r2SCAN+D3(BJ)-ATM run on LuH2O2Cl [No. 62], P_O defect (site 1 of 2), on 1 of 16 sublattice sites (remark: doubtful: the result may have an error that comes from the set-up or the analysis) finished: largest spin moment on one atom = 0.102 μB
r2SCAN meta-GGA run on Y3MoO6 [No. 148] finished: largest spin moment on one atom = 1.987 μB
AM05 run on Cs2K2OsO4 [No. 12], (010) facet, 9.6-Å-thick slab finished: largest spin moment on one atom = 1.271 μB
r2SCANh run on Cs2MgCrH6 [No. 164] finished: largest spin moment on one atom = 2.033 μB
HSE06 hybrid DFT run on sinoite (Si2N2O), Mo_Si defect, on 1 of 24 sublattice sites (remark: doubtful: two programs disagree under PBEsol) finished: largest spin moment on one atom = 1.065 μB
r2SCAN meta-GGA run on ZrHf2Ta2Co [No. 119] (remark: doubtful) finished: largest spin moment on one atom = 1.429 μB, energy of mixing from ZrHf4Co and ZrTa4Co in the P4/mmm structure = -27.98 meV/atom
DFT-LDA run on Na2MnSnSe4 [No. 81] finished: largest spin moment on one atom = 4.597 μB
WC run on trirutile Ta2VO6 (remark: not the ground state) finished: largest spin moment on one atom = 2.349 μB
r2SCAN meta-GGA run on CrSbS3 [Pnma] finished: largest spin moment on one atom = 2.895 μB; vs lab value: ordered moment = 2.37 μB (for Cr, neutron powder diffraction)
r2SCAN meta-GGA run on BaGd2O4 [Fd-3m] finished: largest spin moment on one atom = 6.922 μB
r2SCAN meta-GGA run on LaMn2BSi2 [No. 123] finished: largest spin moment on one atom = 1.091 μB
PBEsol+U run on Na2AuCoO4 [No. 38], (010) facet, 5.4-Å-thick slab (remark: not the ground state) finished: largest spin moment on one atom = 1.737 μB